Computed values

Within optB88-vdW, the (11-20) surface of AgInTe2 [R-3m] (8.4 Å film) (remark: doubtful) is found to have a work function Φ of 4.91 eV.

A thin film exposing the (111) face of Ru (ruthenium metal) (about 11 Å thick) was studied in GGA-PBE, where its work function Φ equals 4.97 eV.

Within GGA-PBEsol, the (10-10) surface plane of TiMoN2 (titanium molybdenum nitride) [P-3m1] (9.8 Å film) is found to have a work function Φ of 4.26 eV.

Within DFT-LDA, the (0 0 1) surface plane of Ni3Sn2Sb2 (nickel tin antimonide) [C2/m] (15.3 Å film) is found to have a work function Φ of 4.60 eV.

Within r²SCAN, the (0 1 0) surface plane of WGeSi [Cm] (4.6 Å film) is found to have a work function Φ of 4.63 eV.

A (0001) film of Ag (about 12 Å thick) was studied in BLYP, where its work function Φ equals 4.10 eV.

Within r²SCAN, the (0 0 1) surface plane of MgMnGe (magnesium manganese germanide) [P4/nmm] (19.3 Å film) (remark: doubtful) is found to have a work function Φ of 3.43 eV.

Within optB86b-vdW, a thin film exposing the (111) face of intermetallic Au3Cu (about 9 Å thick) is found to have a work function Φ of 5.21 eV.

Within r²SCAN, the (0 0 1) surface plane of TiSi2-type titanium digermanide (8.7 Å film) is found to have a work function Φ of 4.17 eV.

A thin film exposing the (11-20) face of CaSi2 (calcium disilicide) (about 10 Å thick, with Ba for the outermost Ca) was studied in GGA-PBEsol, where its work function Φ equals 3.05 eV.

A sheet of 3R-TaS2 [R3m] (2 layers) was studied in PBE+D3(BJ), where its work function Φ equals 5.96 eV. As measured, TaS2 (P63/mmc) has a work function of 5.6 eV.

A nanosheet of SnCuO2 (tin copper oxide) [P4mm] (3 layers) was studied in PBE+D3 (remark: doubtful), where its work function Φ equals 4.97 eV.

Within GGA-PBEsol, the (11-20) surface plane of Nb2CN [P-6m2] (6.0 Å film) is found to have a work function Φ of 4.02 eV.

The (0 1 0) surface plane of TiVSi4 (titanium vanadium silicide) [Amm2] (5.2 Å film) was studied in BLYP, where its work function Φ equals 3.89 eV.

A thin film exposing the (001) face of intermetallic VNi2 (about 8 Å thick, with Ag for the outermost Ni) was studied in GGA-PBE, where its work function Φ equals 4.26 eV.

Within DFT-LDA, the (1 0 0) surface plane of Cd (cadmium metal) [I4/mmm] (13.4 Å film) is found to have a work function Φ of 4.23 eV. Measurements on Cd (P63/mmc) find a work function of 4.1 eV (average value).

Within BLYP, the (10-10) surface plane of HfTi2N3 (hafnium titanium nitride) [P-3m1] (5.3 Å film) is found to have a work function Φ of 3.39 eV.

The (100) surface of Co2NiSi6 [I4/mmm] (3.8 Å film) was studied in r2SCAN+rVV10, where its work function Φ equals 4.84 eV.

Within GGA-PBEsol, the (101) surface of PtGe4 [P4/nbm] (7.6 Å film) is found to have a work function Φ of 4.40 eV.

The (1 1 0) surface plane of intermetallic Ta2W2Mo3 [C2/m] (8.7 Å film) was studied in r²SCAN, where its work function Φ equals 4.49 eV.

Within GGA-PBEsol, the (1 0 0) surface plane of D022 titanium trialuminide (7.6 Å film) is found to have a work function Φ of 4.40 eV.

Within r²SCAN, the (11-20) surface plane of TaNb2P3 (tantalum niobium phosphide) [P-6m2] (10.0 Å film) is found to have a work function Φ of 4.04 eV.

A nanosheet of HfSnSe4 (hafnium tin selenide) was studied in GGA-PBE, where its work function Φ equals 5.94 eV.

A (010) film of Ta2AsP (about 8 Å thick ({100} on the underlying tetragonal axes), with Sb for the outermost As) was studied in r2SCAN+SOC, where its work function Φ equals 4.73 eV.

The (1 0 0) surface plane of ordered Hf0.5Zr0.5N [Pmmn] (7.9 Å film) was studied in r²SCAN, where its work function Φ equals 3.97 eV.

Within revPBE, the (1 1 0) surface plane of NiCuSi (nickel copper silicide) [F-43m] (7.6 Å film) is found to have a work function Φ of 4.22 eV.

The (1 0 0) surface plane of intermetallic NaGa4 [I4/mmm] (4.2 Å film) was studied in r²SCAN, where its work function Φ equals 3.67 eV.

The (1 1 0) surface plane of ordered Hf0.5Ti0.5N [P4/mmm] (8.8 Å film) was studied in GGA-PBE, where its work function Φ equals 2.33 eV.

Within r²SCAN, the (11-20) surface plane of intermetallic TaAl [P-6m2] (4.4 Å film) is found to have a work function Φ of 3.87 eV.

The (1 1 1) surface plane of fluorite-type cobalt disilicide (15.3 Å film) was studied in vdW-DF-cx, where its work function Φ equals 5.22 eV. When CoSi2 (Fm-3m) is measured, the work function is 4.62 eV (polycrystal).

The (11-20) surface plane of SnCSi6 [R3m] (7.5 Å film) was studied in r2SCAN+rVV10, where its work function Φ equals 4.61 eV.

Within GGA-PBEsol, the (1 0 1) surface plane of intermetallic PtCuAl4 [P4/mmm] (10.1 Å film) is found to have a work function Φ of 4.11 eV.